beta-N$_{4}$Sn$_{3}$, -1% axial strain in the [0001] direction; PBEsol; cell parameter a 8.856 Å; lattice constant c 3.401 Å; calculated density 5.926 g/cm3; avg. NN distance r$_{NN}$ 2.027 Å; min. Sn–1NN distance 2.025 Å; largest Sn–ligand distance in the first coordination shell 2.062 Å; vs lab value: unstrained N4Sn3 (γ, spinel, Fd-3m): density 7.42 g/cm³
8H-CSi; r2SCAN; cell parameter a 3.079 Å; lattice constant c 20.14 Å; calculated density 3.222 g/cm3; avg. NN distance r$_{NN}$ 1.885 Å; min. C–1NN distance 1.885 Å; largest C–ligand distance in the first coordination shell 1.893 Å; vs lab value: a = 3.079, c = 20.147 Å (8H1 (ccch stacking)); CSi (4-layer polytype, P63mc): density 3.2 g/cm³ (ceramic, sintered, mixed 4H/6H, powder with 1.69 wt% O)
monoclinic AsIn$_{4}$P$_{2}$Sb (Pm); r2SCAN; cell parameter a 7.498 Å; b 4.323 Å; lattice constant c 7.513 Å; calculated density 5.191 g/cm3; avg. NN distance r$_{NN}$ 2.605 Å; β angle of the conventional unit cell 109.4 °
Bi2FeAlO6 (P4/mmm, No. 123), at 6 GPa; PBE; cell parameter a 3.769 Å; lattice constant c 7.624 Å; calculated density 9.150 g/cm3; avg. NN distance r$_{NN}$ 2.038 Å; min. Al–1NN distance 1.875 Å; largest Al–ligand distance in the first coordination shell 1.884 Å
Ti4CN (I-4m2); PBEsol; cell parameter a 4.163 Å; lattice constant c 8.810 Å; calculated density 4.731 g/cm3; avg. NN distance r$_{NN}$ 2.059 Å; min. Ti–1NN distance 2.049 Å; largest Ti–ligand distance in the first coordination shell 2.087 Å
hexagonal Ga$_{2}$Ni$_{3}$Tm (P6/mmm); PBE; cell parameter a 8.852 Å; lattice constant c 3.927 Å
rhombohedral Ga$_{3}$InMg$_{2}$O$_{8}$ (R$\bar{3}$m), +0.8% (0001) biaxial strain; PBEsol; cell parameter a 6.024 Å; lattice constant c 14.92 Å; calculated density 5.319 g/cm3; avg. NN distance r$_{NN}$ 2.013 Å; min. Ga–1NN distance 2.009 Å; largest Ga–ligand distance in the first coordination shell 2.058 Å
GaAlP2 (P3m1), at 8 GPa; r2SCAN; cell parameter a 3.753 Å; lattice constant c 12.38 Å; calculated density 3.489 g/cm3; avg. NN distance r$_{NN}$ 2.304 Å; min. Al–1NN distance 2.303 Å; largest Al–ligand distance in the first coordination shell 2.317 Å
hexagonal BNi$_{4}$Tm (P6/mmm); PBE; cell parameter a 4.929 Å; lattice constant c 6.930 Å; vs lab value: a = 4.96, c = 6.917 Å (diffraction)
orthorhombic CGeSiSn (Pmm2); PBE; cell parameter a 3.179 Å; b 4.037 Å; lattice constant c 5.831 Å; calculated density 5.135 g/cm3; avg. NN distance r$_{NN}$ 2.127 Å
orthorhombic C$_{2}$NbSi$_{2}$Ti$_{3}$ (Pmm2), +0.5% (010) biaxial strain; PBEsol; cell parameter a 2.971 Å; b 5.633 Å; lattice constant c 6.501 Å; calculated density 4.834 g/cm3; avg. NN distance r$_{NN}$ 2.269 Å; largest Si–ligand distance in the first coordination shell 3.008 Å
Hf9Cr4Co (P63/mmc); PBE; cell parameter a 8.565 Å; lattice constant c 8.008 Å
orthorhombic CuMg$_{2}$ (Fddd), +2% axial strain in the [010] direction; r2SCAN; cell parameter a 5.171 Å; b 9.128 Å; lattice constant c 18.18 Å; calculated density 3.473 g/cm3; avg. NN distance r$_{NN}$ 2.675 Å; min. Mg–1NN distance 2.700 Å; vs lab value: CuMg2 (oF48, Fddd): a = 9.07 Å (on the paper's own axes)
trigonal N$_{3}$Sc$_{2}$Y (P$\bar{3}$m1); PBE; cell parameter a 3.290 Å; lattice constant c 8.053 Å; calculated density 4.857 g/cm3; avg. NN distance r$_{NN}$ 2.311 Å
Ca2Mn7F18 (P-1); PBE+U; cell parameter a 7.025 Å; b 7.309 Å; lattice constant c 8.072 Å
moganite (O$_{2}$Si); PBEsol; cell parameter a 13.88 Å; b 4.926 Å; lattice constant c 8.756 Å; calculated density 2.563 g/cm3; avg. NN distance r$_{NN}$ 1.630 Å; β angle of the conventional unit cell 128.7 °; vs lab value: O2Si (amorphous, fused quartz fiber): density 2.2 g/cm³
tetragonal Ge$_{5}$N$_{8}$Si (I$\bar{4}$), +0.75% (001) biaxial strain; PBEsol; cell parameter a 6.848 Å; lattice constant c 6.684 Å; calculated density 5.332 g/cm3; avg. NN distance r$_{NN}$ 1.817 Å; min. Ge–1NN distance 1.845 Å; largest Ge–ligand distance in the first coordination shell 1.877 Å
orthorhombic Si$_{4}$TaTi$_{3}$ (Pmmm); PBEsol; cell parameter a 3.554 Å; b 4.316 Å; lattice constant c 7.551 Å; calculated density 6.262 g/cm3; avg. NN distance r$_{NN}$ 2.585 Å; min. Ti–1NN distance 2.566 Å
trigonal Se, +1% (0001) biaxial strain; r2SCAN+D3(BJ) (remark: doubtful); cell parameter a 4.368 Å; vs lab value: unstrained Se (gray (hexagonal), P3121): a = 4.36, c = 4.95 Å
Na2MgPb (P63/mmc); r2SCAN; cell parameter a 5.087 Å; lattice constant c 10.10 Å; calculated density 4.071 g/cm3; avg. NN distance r$_{NN}$ 3.131 Å; vs lab value: a = 5.11 Å (single crystal, 293 K, single-crystal X-ray diffraction)
tetragonal Ba$_{3}$NbO$_{7}$Rh (I4mm); PBEsol; cell parameter a 4.064 Å; lattice constant c 21.31 Å; calculated density 6.789 g/cm3; avg. NN distance r$_{NN}$ 2.163 Å; min. O–1NN distance 1.923 Å; largest O–ligand distance in the first coordination shell 2.041 Å
rhombohedral Co$_{3}$Fe$_{4}$ (R3); PBE; cell parameter a 6.705 Å; lattice constant c 6.172 Å; calculated density 8.295 g/cm3; avg. NN distance r$_{NN}$ 2.489 Å; min. Fe–1NN distance 2.489 Å; largest Fe–ligand distance in the first coordination shell 2.573 Å
tetragonal AuSe$_{2}$Tl (I$\bar{4}$m2), -0.5% (001) biaxial strain; r2SCAN; cell parameter a 3.758 Å; lattice constant c 14.62 Å; calculated density 9.001 g/cm3; avg. NN distance r$_{NN}$ 2.717 Å; min. Se–1NN distance 2.519 Å; largest Se–ligand distance in the first coordination shell 2.519 Å
normal spinel In$_{2}$MgO$_{4}$, under 5 GPa pressure; PBEsol; cell parameter a 8.856 Å; calculated density 6.081 g/cm3; avg. NN distance r$_{NN}$ 2.046 Å; min. In–1NN distance 2.169 Å; largest In–ligand distance in the first coordination shell 2.169 Å; change in cell volume -3.215 %; vs lab value: In2MgO4 (H1_1 (spinel type), Fd-3m) at ambient pressure: a = 8.83 Å (diffraction)